LiMg₂Mn₃O₈ (Cm) by r2SCAN+U (remark: the magnetic order is undecided) → maximum local magnetic moment 3.33 μB, μ_0M_s 0.82 T, energy by which FM order is favored over the best competing order 0.0 meV per magnetic atom
AgCu₂TaSe₄ (P4̄2m) by r2SCAN+rVV10 → formation energy -0.53 eV per atom
Ni₃P₄S₂ (P2₁/c) by r²SCAN → cell volume per atom 15.8 Å³/atom
RbPt2 (Cmmm) by r²SCAN → mass per unit volume 10.87 g/cc, electronic DOS g(EF) 0.342 per eV per atom
TaFe (Pm3̄m) by r²SCAN → mass per unit volume 13.70 g/cc, formation energy with respect to competing phases 43 meV atom⁻¹, cohesion energy 6.36 eV per atom, electronic DOS g(EF) 0.60 per eV per atom
thallium monosulfide (C2) by r2SCAN+rVV10 → mass per unit volume 6.95 g/cc, cohesion energy 3.00 eV per atom; vs experimental value: TlS (tetragonal, I4/mcm): density 7.61 g/cm³
Rb₄VP₂H₂ (I4/mmm) by r²SCAN → mass per unit volume 2.50 g/cc, cohesion energy 2.57 eV per atom, electronic DOS g(EF) 0.023 per eV per atom
RbCdBrCl2 (Imma) by r²SCAN → formation energy -1.65 eV per atom
Fe(OH)₂Cl·H₂O (P1) by r²SCAN → calculated direct band gap 2.07 eV
Heusler Ni2MnSb (Fm-3m) by r²SCAN → bulk modulus 149 GPa
mercury(I) tellurite (Pma2) by r2SCAN+rVV10 → magnetization M 0.00 μ_B/atom
antifluorite Ag2Te (Fm-3m) by r2SCAN+rVV10 → formation energy -0.01 eV per atom; vs experimental value: Ag2Te (P21/c): formation enthalpy -37.2 kJ/mol (298 K)
Li₂GdPb₆ (F4̄3m) by r²SCAN → maximum local magnetic moment 7.28 μB, μ_0M_s 0.00 T, modulus of the electron spin polarization P(EF) 0.0 %, energy by which FM order is favored over the best competing order -29 meV per magnetic atom
AlSeI (Pmn21) by GGA-PBE → calculated direct band gap 1.97 eV
calcite-type ScBO3 (R-3c) by HSE → calculated direct band gap 6.29 eV, mass per unit volume 3.44 g/cc, formation energy with respect to competing phases -20 meV atom⁻¹; vs experimental value: density 3.45 g/cm³ (calcite type)
BeAl₂C₂ (I4̄2d) by r²SCAN → G-modulus 158 GPa, tensile modulus 365 GPa
SbO₂F (Cc) by r2SCANh → formation energy -1.71 eV per atom
Cu₃Mg₂O₆ (C2/m) by r²SCAN → magnetization M 0.00 μ_B/atom
2Ha-tantalum diselenide by rev-vdW-DF2 → cell volume per atom 21.8 Å³/atom; vs experimental value: volume 21.58 Å³/atom (diffraction)
CsTl₂BiBr₆ (P2₁) by r2SCAN+rVV10 → formation energy -1.12 eV per atom
Ruddlesden-Popper SrLa₂Al₂O₇ (I4/mmm) by r²SCAN → G-modulus 97.4 GPa, tensile modulus 247 GPa; vs experimental value: shear modulus 100 GPa (polycrystal, 88.1% dense, ultrasonic)
Nd₂MgTe₄ (Fd3̄m) by GGA-PBE → cell volume per atom 37.9 Å³/atom
HfVAs (Pnma) by r²SCAN → mass per unit volume 10.48 g/cc, cohesion energy 5.52 eV per atom, electronic DOS g(EF) 0.428 per eV per atom
LuRuO4 (P21/c) by r²SCAN → maximum local magnetic moment 1.36 μB, μ_0M_s 0.00 T, energy by which FM order is favored over the best competing order -165 meV per magnetic atom
Na₂VSiO₅ (P4/nmm) by GGA-PBEsol → formation energy -2.41 eV per atom
CsBi2F7 (Fm-3m) by r²SCAN → magnetization M 0.00 μ_B/atom
ScMgAg (P-62m) by r²SCAN → magnetization M 0.00 μ_B/atom
BeSbF₅ (P1) by r2SCAN+rVV10 → calculated E_gap 4.98 eV
Co4Fe5Ge3O16 (Cm) by r2SCAN+U (remark: the magnetic order is undecided) → maximum local magnetic moment 3.91 μB, μ_0M_s 0.95 T, energy by which FM order is favored over the best competing order -69 meV per magnetic atom
A-type yttrium oxide by HSE → calculated direct band gap 6.10 eV; vs experimental value: Y2O3 (cubic, Ia-3): band gap 5.6 eV
Gd₅Au₁₀Cd₃In₂ (I4/mmm) by r²SCAN → cell volume per atom 21.3 Å³/atom
Ac2AgAl (Fm-3m) by r²SCAN → cell volume per atom 31.6 Å³/atom